Crystal	Symmetry	Case	Functional	Remark	Result	expt.
cubic Pt6Zn2N	Fm-3m	-	HISS	-	theoretical bandgap energy 0.00 eV	-
trigonal CdHg5S4Te2	P3m1	-	GGA-PBEsol	-	theoretical bandgap energy 0.00 eV	-
monoclinic BaFeSO	P21/m	-	PBEsol+SOC	-	largest local magnetic moment (spin contribution) 3.054 μB; magnitude of the largest atomic orbital magnetic moment 0.138 μB	-
tetragonal KRbMg2As2	P4mm	-	HSE	-	theoretical minimum direct energy gap 1.902 eV	-
orthorhombic VNb5	Cmmm	at 7.5 GPa	r²SCAN	-	density of states N(E) averaged over approximately EF ± 0.2 eV 1.471 states/eV per atom	-
Ba2WO5	Pnma	+3% uniaxial strain along [001]	DSH	-	theoretical bandgap energy 5.50 eV	unstrained Ba2WO5 (Pnma): band gap = 3.9 eV (powder, UV-vis diffuse reflectance)
MgMn2Se2Te	Imm2	on the lattice of MgZn2Se2Te	r²SCAN	-	lowest q = 0 optical phonon frequency ν_opt (minus sign if imaginary) 44.58 cm-1	-
tetragonal CsZn4BiAs2	P4/mmm	at 1 GPa	r²SCAN	-	V/N 24.7 Å³ per atom	-
triclinic Ti3PtS4Se2Te2	P1	on the lattice of Sn3PtS4Se2Te2	PET-OMat-S+D3(BJ) (machine-learned potential)	doubtful: a control may not isolate what it is meant to, or may not be quite as described	lowest q = 0 optical phonon frequency ν_opt (minus sign if imaginary) 44.19 cm-1	-
tetragonal ScNb2Si	P4/mmm	-	HISS	-	lowest q = 0 optical phonon frequency ν_opt (minus sign if imaginary) 162.0 cm-1	-
monoclinic InGaAl2N4	C2/m	-	DD-RSH-CAM	-	theoretical minimum direct energy gap 3.885 eV	-
F	I4/m	at 0.5 GPa	rVV10	-	theoretical bandgap energy 2.54 eV	-